Calculated properties

Task: estimate the r²SCAN+D4 result for barium magnesium oxide (Ba3MgO4) (Pmmm).
Answer: hole mass (harmonic mean over directions) 0.851 m_e

Task: estimate the r2SCAN result for yttrium nickel zinc silicide (Y2NiZnSi2) (Pmm2).
Answer: lattice constant a 4.000 Å, lattice constant b 4.073 Å, lattice constant c 6.978 Å, density 5.229 g/cm³, mean distance to the nearest neighbour 2.529 Å and shortest distance from Zn to its first shell of neighbours 2.370 Å

Q: What does RS-DDH give for BiO2SY (P3m1)?
A: The theoretical band gap is 3.4 eV.

Q: What does MACE-MPA-0 (machine-learned potential) give for Ca4Co2N4NiPt (Fmmm)?
A: The transverse speed of sound in a polycrystal is 3.075 km/s and the elastic Debye temperature is 410.2 K.

Task: estimate the vdW-DF2 result for wurtzite indium nitride (P6_3mc) (-2.4% uniaxial strain along [11-20], other dimensions held).
Answer: energy relative to the unstrained cell 5.889 meV/atom and uniaxial stress, positive in tension -4.435 GPa

Task: estimate the N12-SX result for strontium platinum hydride (Sr2PtH4) (I4/mmm).
Answer: lowest optical phonon at the zone centre (negative if imaginary) 85.00 cm⁻¹

Q: What does PBEsol give for Ge9Si7 (P3m1) (+1.6% uniaxial strain along [0001]) (remark: without LO-TO splitting)?
A: The highest zone-center phonon frequency is 474 cm⁻¹.

Q: What does r2SCAN give for Ta2WIr (Fm-3m)?
A: The density is 18.70 g/cm³, the mean distance to the nearest neighbour is 2.771 Å, the lattice constant a is 6.399 Å and the mean distance from the Ir site to its 8 nearest neighbours is 2.771 Å.

Q: What does MN12-SX give for magnesium zinc oxide (MgZnO2) (Pmmn) (+3% biaxial strain in the (100) plane, other dimensions held)?
A: The theoretical band gap is 4.0 eV.
Measurements on Mg0.5Zn0.5O (alloy) find a band gap of 4.5 eV (film).

Task: estimate the HSE06 result for scandium nickel arsenide (Sc2NiAs) (Amm2) (-2% biaxial strain in the (001) plane) (remark: without LO-TO splitting).
Answer: highest zone-center phonon frequency 281 cm⁻¹

Task: estimate the N12 result for SrCr2C2 (I4/mmm).
Answer: density of states within about 0.2 eV of the Fermi level 0.889 states/eV per atom and largest spin moment on one atom 0.000 μB

Q: What does evGW0@r²SCAN give for sodium copper iodide (Na4CuI5) (Immm)?
A: The theoretical band gap is 3.6 eV.

Q: What does r2SCAN give for magnesium molybdate (C2/c) (remark: doubtful: it includes the strain energy of another functional's geometry)?
A: The formation energy is -2.5 eV per atom.
In the lab, MgMoO4 (C2/m) shows a formation enthalpy of -1400.1 kJ/mol (298 K).

Q: What does r²SCAN+D4 give for BiO6SbSr2 (C2/m)?
A: The volume is 15 Å³ per atom.

Q: What does HISS give for BaPb2 (Pnma) (remark: doubtful: the gap is so narrow that the bands may be crossed or inverted)?
A: The theoretical band gap is 0.1 eV.

Q: What does PBEsol give for W3Zn2CdAl6 intermetallic (Fmmm) (remark: without LO-TO splitting)?
A: The highest zone-center phonon frequency is 392 cm⁻¹.

Task: estimate the GAM result for hafnium ruthenium germanide (HfRu2Ge) (P4/mmm).
Answer: volume 15 Å³ per atom

Q: What does SevenNet-0 (machine-learned potential) give for mercury zinc telluride (HgZn4Te5) (I-4m2) (at 8 GPa)?
A: The lowest optical phonon at the zone centre (negative if imaginary) is 13.93 cm⁻¹.

Task: estimate the PBEsol+DMFT result for SSe2TeV2 (P3m1).
Answer: largest lasting moment of a d shell in the paramagnet 0.829 μB, largest instantaneous moment of a d shell 2.025 μB and mass enhancement of the quasiparticles 1.795

Task: estimate the optB86b-vdW result for vanadium molybdenum telluride (V2MoTe6) (C2/m).
Answer: theoretical band gap 0.0 eV

Q: What does r²SCAN0 give for strontium lutetium bismuth oxide (Sr2LuBiO6) (C2/m)?
A: The theoretical smallest direct gap is 4.839 eV.

Q: What does mBEEF give for potassium lanthanum titanium oxide (KLaTi2O6) (C2/m) (-2% uniaxial strain along [010])?
A: The theoretical band gap is 4.0 eV.

Q: What does HSE06 give for KNa2OPS3 (Cm) (+3% biaxial strain in the (001) plane)?
A: The theoretical band gap is 4.3 eV.

Task: estimate the r2SCAN result for AgAuIn4 intermetallic (P4/mmm).
Answer: density of states within about 0.4 eV of the Fermi level 0.326 states/eV per atom, highest zone-centre vibration of the computed cell 151.2 cm⁻¹ and energy of mixing from AuIn2 and AgIn2 in the Fm-3m structure 0.588 meV/atom

Q: What does PET-OMat-S (machine-learned potential) give for LaRuRh intermetallic (Imma)?
A: The bulk modulus is 133 GPa.

Q: What does HSE06 give for indium telluride (In2Te) (R-3m) (at 4 GPa)?
A: The density of states within about 0.2 eV of the Fermi level is 0.337 states/eV per atom.

Q: What does r2SCAN give for BiGaInN (P3m1)?
A: The density of states within about 0.2 eV of the Fermi level is 0.201 states/eV per atom.

Task: estimate the PBEsol result for YTaN2O (Ima2).
Answer: lowest optical phonon at the zone centre (negative if imaginary) 79.26 cm⁻¹, mean electronic relative permittivity 10.32 and long-wavelength refractive index (mean over directions) 3.212

Task: estimate the HSE06 result for hexagonal lithium peroxide (+1.6% biaxial strain in the (0001) plane).
Answer: theoretical band gap 4.3 eV
In experiments on unstrained LiO (P63/mmc), the optical gap is 3.0 eV (powder, 295 K, UV/Vis diffuse reflectance).

Task: estimate the r2SCAN result for half-Heusler IrSbZr (-1.2% biaxial strain in the (001) plane).
Answer: volume 21 Å³ per atom

Task: estimate the PBEsol+DMFT result for FeMn4 intermetallic (I4/m) (on the lattice of FeNi4).
Answer: theoretical band gap 0.0 eV

Q: What does r2SCAN give for bismuth ferrite (Pm) (remark: not the ground state)?
A: The net magnetic moment is 1.0 μB per atom.
In experiments on BiFeO3 (perovskite), the saturation moment per atom is 0.01 μB (in a saturating field, 5 K, weak ferromagnetism of canted antiferromagnet, epitaxial film, SQUID magnetometry).